Computed values

1. cadmium dolomite (C$_{2}$CdMgO$_{6}$): r2SCAN meta-GGA theoretical band gap 4.43 eV
2. orthorhombic O$_{8}$SiSn$_{3}$ [Immm]: GW (G0W0 from PBE) theoretical smallest direct gap 3.254 eV
3. antimony(III) sulfide, isolated sheet: PET-OMat-S (machine-learned potential) lowest optical phonon at the zone centre (negative if imaginary) 46.17 cm⁻¹
4. trigonal BrPSn [P3m1], at 0.5 GPa: rVV10 lowest optical phonon at the zone centre (negative if imaginary) 36.10 cm⁻¹
5. orthorhombic Hf$_{2}$LaNaO$_{6}$ [Pmm2]: DFT (PBEsol) mean electron mass 0.72 electron masses
6. hexagonal CNTa$_{2}$ [P$\bar{6}$m2], uniaxial [0001] strain of +1.2%: DFT (PBE) mean transverse strain -0.190 %
7. rhombohedral Al$_{2}$C$_{3}$Si$_{2}$Ta$_{3}$ [R3m]: PET-OMAD-S (machine-learned potential) (remark: without LO-TO splitting) top optical phonon 698 cm⁻¹
8. cubic CoCuNb$_{6}$ [Pm$\bar{3}$], +1.6% [001] uniaxial strain, lateral dimensions fixed: SevenNet-l3i5 (machine-learned potential) energy relative to the unstrained cell 3.409 meV/atom, uniaxial stress, positive in tension 3.999 GPa
9. orthorhombic AsGaNSb [I2$_{1}$2$_{1}$2$_{1}$]: PET-OMat-S (machine-learned potential) (remark: without LO-TO splitting) top optical phonon 595 cm⁻¹
10. bismuth iron aluminum oxide Bi$_2$FeAlO$_6$ [R3, rhombohedral], shear strain of +2.25% between the [1$\bar{1}$00] and [0001] directions: SCAN net moment 0.50 μB per atom
11. hexagonal CuIn$_{2}$O$_{6}$Sn [P$\bar{6}$m2]: r2SCAN meta-GGA (remark: doubtful) spin polarisation near the Fermi level -43.31 %
12. trigonal AlLa$_{2}$O$_{6}$Y [P3m1]: DFT (PBEsol) lowest optical phonon at the zone centre (negative if imaginary) -202.1 cm⁻¹, mean electronic relative permittivity 4.897, long-wavelength refractive index (mean over directions) 2.213, birefringence (extraordinary less ordinary index) -0.050
13. tetragonal arsenic(V) fluoride [I4/m]: SevenNet-0+D3(BJ) (machine-learned potential) volume 13.9 Å³ per atom [lab value: AsF5 (P63/mmc): volume 15.42 Å³/atom (diffraction)]
14. trigonal CoCu$_{5}$Sn$_{6}$ [P$\bar{3}$m1]: PET-OMat-S (machine-learned potential) shear modulus (Hill average) 29.87 GPa, Young's modulus (Hill average) 79.25 GPa, elastic constant C11 111.4 GPa, elastic constant C12 72.66 GPa, elastic constant C13 51.83 GPa, elastic constant C33 111.8 GPa
15. triclinic Cd$_{3}$O$_{4}$Zn [P$\bar{1}$], ordered, space group Cm: DFT (PBE) energy relative to the C2/m order 0.001 meV/atom
16. orthorhombic BeCdSeTe [Pmm2]: PBE0 theoretical band gap 2.43 eV
17. monoclinic HfS$_{4}$Sn [Pc]: r2SCAN meta-GGA hole mass (harmonic mean over directions) 0.616 m_e
18. tetragonal Fe$_{3}$MnPd$_{4}$ [I4/mmm]: DFT (PBE) density of states within about 0.2 eV of the Fermi level 0.888 states/eV per atom, spin polarisation near the Fermi level -67.69 %, largest spin moment on one atom 3.629 μB
19. hexagonal Ni$_{2}$SSe [P$\bar{6}$m2], at 3 GPa: SCAN density of states within about 0.2 eV of the Fermi level 0.584 states/eV per atom, mean Fermi velocity 3.887 10⁵ m/s
20. hexagonal boron nitride [P$\bar{6}$m2], +1% biaxial strain parallel to (0001): optB88-vdW lowest optical phonon at the zone centre (negative if imaginary) 53.21 cm⁻¹
21. HfZrO4, sheet, +2% uniaxial strain in its plane, at right angles to a shortest lattice vector: PW91 ionization potential 8.09 eV
22. CdGe2Cl6 [P-3m1]: r2SCAN+rVV10 volume 25.0 Å³ per atom
23. alpha-quartz SiO2 [P3221]: SCAN (remark: doubtful: it includes the strain energy of another functional's geometry) energy relative to the I-4m2 structure -48.98 meV/atom
24. orthorhombic CCrTe [Pmn2$_{1}$], -2% biaxial strain parallel to (010): DFT (PBE) longest distance from C to its first shell of neighbours 2.169 Å, strain normal to the (010) plane 2.282 %
25. monoclinic ReV$_{2}$WZr$_{2}$ [C2/m]: PBE+rVV10L (remark: doubtful: it includes the strain energy of another functional's geometry) energy of formation -0.24 eV per atom
26. TaMo3C4 [Cmmm]: PET-OMAD-S (machine-learned potential) lowest optical phonon at the zone centre (negative if imaginary) -182.0 cm⁻¹
27. tetragonal N$_{8}$Si$_{5}$Zr [I$\bar{4}$]: PET-MAD-S 1.6 (machine-learned potential) elastic constant C11 264.7 GPa, elastic constant C12 299.2 GPa, elastic constant C13 189.8 GPa, elastic constant C33 274.0 GPa, elastic constant C44 127.0 GPa
28. rhombohedral strontium zirconium oxide [R3m]: rigid-ion Morse (force field) (remark: doubtful) lowest optical phonon at the zone centre (negative if imaginary) 93.09 cm⁻¹
29. beta-carborundum, +1% biaxial strain parallel to (111): Tersoff (force field) volume 10.0 Å³ per atom [lab value: unstrained SiC (F-43m): volume 10.35 Å³/atom (diffraction)]
30. orthorhombic O$_{4}$SiSn [Cmmm], +3% (001) biaxial strain, out-of-plane dimension fixed: rigid-ion Morse (force field) energy relative to the unstrained cell 31.66 meV/atom, mean in-plane stress, positive in tension 15.50 GPa
31. rhombohedral CdMg$_{2}$O$_{5}$Zn$_{2}$ [R3m]: r2SCAN meta-GGA hole mass (harmonic mean over directions) 0.906 m_e
32. monoclinic GePd$_{2}$Si [P2$_{1}$/m]: r2SCAN meta-GGA (remark: doubtful: it includes the strain energy of another functional's geometry) energy of formation -0.47 eV per atom